Experimentally, GaCr3 (Pm-3n) has a = 4.652 Å. PBEsol predicts that cubic GaCr3 (space group Pm-3n) has a lattice parameter a of 4.534 Å.
PBE gives rhombohedral TaCu3Se3S (space group R3m) a volume per atom of 23.0 Å³/atom.